r2SCAN meta-GGA run on Co2GaSn2 (P-3m1, #164), no spin finished: ΔH_f = 0.03 eV per atom
VASP (PBE, half hole) run on H–Si–S–Si(NH)–OCH3 surface dimer (ε = −1%) finished: shift of the oxygen 1s core level = 0.09 eV, ΔE_B(Si 2p) of the left atom = 0.83 eV
r2SCAN+rVV10 run on KCuSc2Te4 (P2/m, #10) finished: energy above the lowest-energy combination of other phases = 14 meV/atom
r2SCAN+rVV10 run on CdSiP2 chalcopyrite finished: ΔH_f = -0.28 eV per atom [measured: formation enthalpy -108.8 kJ/mol]
HSE06 hybrid DFT run on ordered Ga1.5Al0.5O3 (Cm, #8) finished: calculated energy band gap = 4.57 eV [measured: Ga1.5Al0.5O3 (alloy, monoclinic beta, C2/m): band gap 5.15 eV (film, XPS energy loss onset)]
Our DFT code (r2SCAN) run on InP, doped with 10^18.4 cm⁻³ Mg, grown at 1000 °C with anion share 0.7 and 10^0 bar of hydrogen finished: log10 p (cm^-3) = 18.31, supersaturation of the dopant = -0.624 eV
DFT (PBE) run on NiAs-type ScTe, (10-11) face finished: surface energy γ = 0.70 J m-2
r2SCAN meta-GGA run on Ru2Al3 (I4/mmm, #139) finished: ΔH_f = -0.77 eV per atom
r2SCAN meta-GGA run on pre-perovskite PbTiO3 finished: total magnetic moment per atom = 0.00 μB/atom
r2SCAN meta-GGA run on CaCuAs (P4/nmm), (001) surface finished: surface energy γ = 0.52 J m-2
r2SCAN+rVV10 run on TiPdPb (F-43m, #216) finished: ΔH_f = -0.38 eV per atom
r2SCAN+rVV10 run on SnOBr2 (C2/m, #12), (101) face finished: surface energy γ = 0.14 J m-2
DFT (PBE) run on ThCr2Si2-type SrCo2Si2 (I4/mmm, #139) finished: mean atomic volume = 16.6 Å³ per atom
VASP (PBEsol, Makov-Payne) run on C-doped Al18Ga28In2N48 under −2% strain finished: (+1/−1) charge transition level (CTL) depth = -0.400 eV, U value of the defect = 0.874 eV, optical ionization energy = 0.924 eV
r2SCAN meta-GGA run on LuZrPd2 (P4/nmm), interstitial H finished: binding energy E_b of one inserted H atom = 0.78 eV, volume change on inserting one H atom = 2.8 Å^3, change in the cell's net magnetic moment due to a single hydrogen interstitial = 0.00 Bohr magnetons
r2SCAN+rVV10 run on Na2HfPtSb2 (P-4m2, #115) finished: total magnetic moment per atom = 0.00 μB/atom
r2SCAN meta-GGA run on UFe2Si2 (I4/mmm, #139), no spin finished: density ρ = 9.52 g/cm3, atomisation energy per atom = 5.17 eV per atom, DOS at the Fermi level = 0.415 per eV per atom
r2SCAN meta-GGA run on CsRbZnO2 (Ima2) finished: total magnetic moment per atom = 0.00 μB/atom
r2SCAN meta-GGA run on ThCu2Ge2 (I4/mmm, #139) finished: mean atomic volume = 17.5 Å³ per atom
r2SCAN meta-GGA run on HfPd (Cmcm, #63), (111) face finished: E_vac − E_F = 4.09 eV
r2SCAN, with faces that a learned potential relaxed and DFT didn't run on Cu2Sb-type MnAlGe (P4/nmm) finished: E_f (5 nm NP, from slabs relaxed by MLIP, not DFT) = -0.019 eV per atom
r2SCAN meta-GGA run on Hf3IrGa5 (P-62m, #189) finished: ΔH_f = -0.64 eV per atom
r2SCAN meta-GGA run on Na3LiMo2O8 (R-3m) finished: ΔH_f = -2.24 eV per atom
r2SCAN meta-GGA run on Mn3Ni4Sb3 (I-4m2, #119) finished: ΔH_f = -0.30 eV per atom
DFT (PBE) run on W (Im-3m), (321) surface finished: E_vac − E_F = 4.43 eV [measured: work function 4.54 eV (bcc, single crystal, (321) face)]
r2SCAN+U, scaled to measurement run on brucite (Mg(OH)2) finished: Mn²⁺ luminescence energy from r2SCAN+U = 1.66 eV
r2SCAN meta-GGA run on ordered Ta0.5Nb0.5C (P63/mmc, #194) finished: ΔH_f = -0.69 eV per atom
r2SCAN meta-GGA run on CaAuGe (Pnma, #62) finished: density ρ = 8.15 g/cm3, energy above the lowest-energy combination of other phases = 35 meV/atom, atomisation energy per atom = 3.88 eV per atom, DOS at the Fermi level = 0.43 per eV per atom
HSE06 hybrid DFT run on matlockite-type BiOI finished: calculated minimum direct band gap = 2.63 eV [measured: smallest direct gap 1.94 eV (298 K, optical absorption)]
VASP (PBE) run on VV⁰ in 3C-SiC with cap Ge and back Sn+Sn at (+1.2, −1, +0.5)% strain finished: axial zero-field splitting = 1472 MHz, isotropic ¹³C hyperfine coupling constant A_iso at C1 = 70.0 MHz, dipolar coupling constant b for ¹³C on site C1 = 19.2 MHz
r2SCAN meta-GGA run on Li2Ca2Ta3O10 (I4/mmm), (103) surface finished: surface energy γ = 0.97 J m-2
DFT (PBE) run on Ir2BeSi (Fm-3m, #225) finished: density ρ = 14.51 g/cm3, energy above the lowest-energy combination of other phases = -24 meV/atom, atomisation energy per atom = 6.38 eV per atom, DOS at the Fermi level = 0.30 per eV per atom